AgReF₆ (space group R3̄), neutral Ag interstitial (Agᵢ), 32-atom cell by PBEsol → largest spin moment on one atom 1.256 μB
VZr₂Se₆ (space group C2/m) by HSE03 → largest spin moment on one atom 1.736 μB
V2MnBr6 (space group C2/m), sheet, 2 layers by optB86b-vdW (remark: not the ground state) → largest spin moment on one atom 4.404 μB
AgNiSO4F (space group P-1) by r2SCAN+rVV10 → largest spin moment on one atom 1.720 μB
Gd₂SCl₄ (space group C2/c) by PBEsol+SOC (remark: doubtful) → largest spin moment on one atom 6.740 μB, largest orbital moment on one atom, in size 0.025 μB
Fe₂CdO₄ (space group I4₁/amd), neutral interstitial F atom (Fᵢ), 28-atom cell by PBEsol (remark: doubtful) → largest spin moment on one atom 3.639 μB
Pd₃MnMg₂ (space group P3̄m1), (101̄0)-oriented surface, 3.8 Å film by r2SCAN (remark: not the ground state; doubtful: the result may have an error that comes from the set-up or the analysis) → largest spin moment on one atom 4.398 μB
Fe, (0001) film, about 8 Å thick, with Ni for the outermost Fe by PBEsol (remark: doubtful) → largest spin moment on one atom 2.305 μB
HNiOCl (space group P6₃mc) by PBEsol → largest spin moment on one atom 1.525 μB
ZnGdAsO (space group P4/nmm), (100)-oriented surface, 7.9 Å film by PBEsol → largest spin moment on one atom 6.834 μB
RhNiF₆ (space group P312) by r2SCAN+rVV10 → largest spin moment on one atom 1.808 μB
CrTl₂NaCl₆ (space group P3̄m1), (112̄0)-oriented surface, 10.3 Å film by r2SCAN → largest spin moment on one atom 2.821 μB
GdKTe₄ (space group P4/nbm), (100)-oriented surface, 10.1 Å film by r2SCAN → largest spin moment on one atom 7.106 μB
zircon-type VHoO₄ by PBEsol+SOC (remark: doubtful) → largest spin moment on one atom 3.752 μB, largest orbital moment on one atom, in size 4.394 μB
GdCrO3 (space group Pnma), (100) surface, 11.0 Å film by HISS (remark: not the ground state) → largest spin moment on one atom 6.938 μB
NbVI6 (space group P-31m) by r2SCAN+D3(BJ)-ATM → largest spin moment on one atom 2.579 μB
NiK₂O₂, (110)-oriented slab, about 11 Å thick, with Mn for the outermost Ni by HSE06 (remark: doubtful: differences from other cells or methods may come from unequal k-meshes, smearings or other settings) → largest spin moment on one atom 3.627 μB
Zn₃CaF₈ (space group Cm), neutral vacant Zn site (VZn) (site 1 of 3), 36-atom cell by r2SCAN-L → largest spin moment on one atom 0.126 μB
Fe₂SrOSe₂ (space group Pmmn) by HSE06 (remark: not the ground state) → largest spin moment on one atom 3.425 μB; vs experiment: ordered moment 3.5 μB (for Fe, 10 K, neutron powder diffraction)
In3Al2NP4 (space group Cm), neutral In interstitial, 30-atom cell by r2SCAN (remark: doubtful: the result may have an error that comes from the set-up or the analysis) → largest spin moment on one atom 0.062 μB
fluorite PuO₂ by v2-sregTM → largest spin moment on one atom 4.140 μB
VMnRbCl₆ (space group P312), (112̄0)-oriented surface, 12.6 Å film by r2SCAN → largest spin moment on one atom 4.551 μB
V₂Al₂O₇ (space group C2/c), (001)-oriented surface, 9.7 Å film by HISS → largest spin moment on one atom 0.863 μB
SmOF (space group R-3m) by HSE06 → largest spin moment on one atom 4.933 μB